At the PBE0@PBE level, Zn₂SSe (space group No. 8) shows a theoretical electronic band gap of 3.53 eV. According to DFT-HSE06, Sn₅SSe₃Te (space group No. 107) (under an applied pressure of 1.5 GPa) (remark: doubtful: the gap is so narrow that the bands may be crossed or inverted) has a theoretical electronic band gap of 0.08 eV. According to B1WC, C₆H₄N₂O (space group No. 14) (under an applied pressure of 1 GPa) has a theoretical electronic band gap of 3.54 eV. At the GW (G₀W₀@r2SCAN) level, orthorhombic germanium selenide (uniaxial strain ε = -0.75% along [010]) shows a theoretical electronic band gap of 1.29 eV. In the lab, unstrained GeSe (orthorhombic, Pnma) shows a band gap of 1.14 eV (single crystal).